Calculated properties

Calculations on Zr2N (space group P4_2/mnm) (+2.4% uniaxial strain along [001]) with optB88-vdW yield a DOS near EF (about ±0.2 eV) of 0.540 states/eV per atom. With PBEsol, we obtain for Mg3CdN2I2 (space group Cmm2) a modulus of rigidity (Hill average) of 18.89 GPa and an aggregate Young's modulus Y (VRH) of 50.91 GPa. Calculations on a freestanding sheet of NiO (+0.75% biaxial strain in its plane) with PBEsol yield a net magnetic moment μ of 0.54 μB/atom. In experiments on BN (hexagonal (h-BN), P63/mmc), the smallest direct gap is 6.45 eV (film, doped, 300 K, photocurrent excitation spectroscopy). Calculations on BN (space group Fmm2) (-2.4% uniaxial strain along [100]) with HSE06 yield a theoretical minimum direct energy gap of 5.981 eV. With MACE-MPA-0 (machine-learned potential), we obtain for V3InO6 (space group R3) (remark: doubtful) a V/N of 24.6 Å3/atom. With B3LYP, we obtain for HfZrO4 (space group P-4m2) a theoretical minimum direct energy gap of 6.277 eV. Calculations on Cs2Ni4O7 (space group P-31m) with r2SCAN yield a largest single-site spin moment (m_max) of 1.800 Bohr magnetons. With r2SCAN, we obtain for YScAlN3 (space group P3m1) an electron effective mass m* of 0.31 mₑ. Calculations on NiPtAg6Cu8 (space group Pm) (+1.2% biaxial strain in the (010) plane) with EAM (force field) yield a V/N of 14.3 Å3/atom. With PBE, we obtain for rock-salt HfN (remark: without LO-TO splitting) a highest optical phonon frequency at Γ of 473 cm-1. Calculations on Ta2ZnSn (space group Pmmm) with SCAN (remark: doubtful) yield an average vF of 4.723 10⁵ m/s. Experimentally, LiPtGa2 (Fm-3m) has a volume of 13.87 Å³/atom (diffraction). With PBEsol, we obtain for LiPtGa2 (space group Fm-3m) a V/N of 14.2 Å3/atom.